{"compound": "ReSTe", "space_group": "P-6m2", "system": "at 4 GPa", "method": "PBE+D3(BJ)", "remark": "doubtful", "largest on-site spin moment [Bohr magnetons]": 0.472}
{"compound": "MnS", "space_group": "R-3m", "system": "+1.6% uniaxial strain along [0001]", "method": "revPBE+U", "largest on-site spin moment [Bohr magnetons]": 4.519, "experiment": "unstrained MnS (α, Fm-3m): ordered moment 5 μB (for Mn, 4.2 K)"}
{"compound": "NiCoF4", "space_group": "Cmmm", "method": "PBE0", "largest on-site spin moment [Bohr magnetons]": 2.781}
{"compound": "FeLaO3", "space_group": "R3m", "method": "revTPSS", "largest on-site spin moment [Bohr magnetons]": 3.709, "experiment": "FeLaO3 (orthorhombic perovskite, Pnma): ordered moment 4.6 μB (for Fe)"}
{"compound": "V3BaO8", "space_group": "P21/m", "method": "r2SCAN meta-GGA", "largest on-site spin moment [Bohr magnetons]": 0.950}
{"compound": "FeScBa3O6", "space_group": "R-3c", "method": "r2SCAN meta-GGA", "largest on-site spin moment [Bohr magnetons]": 4.060}
{"compound": "Fe5MnSe6", "space_group": "P-3m1", "method": "HSEsol", "largest on-site spin moment [Bohr magnetons]": 4.095}
{"compound": "VCr3Tl2O8", "space_group": "R-3m", "method": "PBE+U", "largest on-site spin moment [Bohr magnetons]": 3.070}
{"compound": "karelianite (V2O3)", "system": "(0001)-plane biaxial strain: +0.75%", "method": "DFT (PBEsol)", "largest on-site spin moment [Bohr magnetons]": 1.023, "total energy per atom referenced to zero strain [meV atom⁻¹]": 0.945, "mean in-plane stress σ∥ (positive = tensile) [GPa]": 2.399, "experiment": "unstrained V2O3 (R-3c): ordered moment 1.2 μB (for V)"}
{"compound": "La2FeAlO6", "space_group": "R-3", "system": "+3% biaxial strain in the (0001) plane, other dimensions held", "method": "vdW-DF-cx", "largest on-site spin moment [Bohr magnetons]": 3.860}
{"compound": "scheelite-type CeAsO4", "system": "keeping the SmAsO4 lattice", "method": "DFT (PBEsol)", "largest on-site spin moment [Bohr magnetons]": 0.878}
{"compound": "Ba2Fe3O5", "space_group": "P2/m", "method": "PBE+U", "largest on-site spin moment [Bohr magnetons]": 3.690}
{"compound": "LaMn3As3", "space_group": "P63/mmc", "method": "DFT (PBE)", "largest on-site spin moment [Bohr magnetons]": 3.760}
{"compound": "VHfO4", "space_group": "P-4m2", "method": "r2SCAN0", "largest on-site spin moment [Bohr magnetons]": 1.052}
{"compound": "VSe", "space_group": "Cmcm", "system": "at 8 GPa", "method": "DFT (PBE)", "largest on-site spin moment [Bohr magnetons]": 1.877}
{"compound": "Cr4AlAuS8", "space_group": "F-43m", "system": "ferromagnetic configuration", "method": "HSE06 hybrid DFT", "largest on-site spin moment [Bohr magnetons]": 3.082}